Calculated properties

[HSE06] Ag2ScAlO4 [P-3m1]: atomic volume = 12 Å³/atom
[r2SCAN] lanthanum borate [R3̄c]: atomic volume = 14 Å³/atom; vs measured: LaBO3 (Pnma): volume 12.39 Å³/atom (296 K, diffraction)
[r2SCAN+U] alpha-copper(II) orthovanadate: atomic volume = 12 Å³/atom; vs measured: volume 11.98 Å³/atom (diffraction)
[HSE06] CdGe₂O₅ [P1̄]: atomic volume = 11 Å³/atom
[r2SCAN+rVV10] V₃Co intermetallic [Pm3̄n]: atomic volume = 12 Å³/atom
[r2SCAN] La₅CoPb₃ intermetallic [P6₃/mcm]: atomic volume = 32 Å³/atom
[PBEsol] BaRhBi₂ intermetallic [Cmcm]: atomic volume = 29 Å³/atom
[r2SCAN] strontium copper phosphide (SrCu₅P₃) [Cmcm]: atomic volume = 15 Å³/atom
[r2SCAN] gallium tin selenide (Ga₂Sn₂Se₅) [Pna2₁]: atomic volume = 28 Å³/atom
[r2SCAN+rVV10] 4Hb-tantalum disulfide: atomic volume = 19 Å³/atom; vs measured: TaS2 (Fmm2): volume 35.06 Å³/atom (diffraction)
[r2SCAN+D4] W7MoSe16 [P-6m2]: atomic volume = 21 Å³/atom
[r2SCAN] LaNi2Rh3 [P6/mmm]: atomic volume = 16 Å³/atom